Simulation summary

## CaLa3 (space group P-6m2)
PET-OMAD-S (machine-learned potential) results
ΔE_f: 0.03 eV/atom

## TlCu3S2 (space group C2/m)
DFT (LDA) results
ΔE_f: -0.32 eV/atom
experiment: formation enthalpy = -159 kJ/mol (298 K, EMF)